{"compound": "In2Ga2SSe3", "space_group": "P3m1", "method": "MACE-MPA-0+D3(BJ) (machine-learned potential)", "second-order elastic constant C44 [GPa]": 7.87, "Voigt-Reuss-Hill Poisson ratio ν_VRH": 0.232}
{"compound": "AsVS2Se2", "space_group": "P3m1", "method": "PBE+D3(BJ)", "calculated E_gap [eV]": 0.00}
{"compound": "CaZrPd4P4", "space_group": "C2/m", "system": "under biaxial strain of +0.5% in the (100) plane", "method": "LAK", "mean density of states in a window of roughly ±0.2 eV centred on EF [states/eV per atom]": 0.301}
{"compound": "Sr2SbCl", "space_group": "P3m1", "method": "GGA-PBEsol", "calculated E_gap [eV]": 1.19}
{"compound": "Al2NP", "space_group": "Cm", "method": "PET-OMAD-S (machine-learned potential)", "remark": "without LO-TO splitting", "highest Γ-point phonon frequency [cm-1]": 635}
{"compound": "MgZnO2", "space_group": "Pm", "method": "revPBE+D3(BJ)", "calculated E_gap [eV]": 1.92, "lab value": "MgZnO2 (alloy, P63mc): band gap 4.5 eV (film)"}
{"compound": "ZrWTe4", "space_group": "P2/m", "method": "rev-vdW-DF2", "volume [A^3/atom]": 27.0}
{"compound": "hcp hafnium metal", "method": "DFT-LDA", "remark": "doubtful", "mean Fermi velocity ⟨vF⟩ [10⁵ m/s]": 3.499}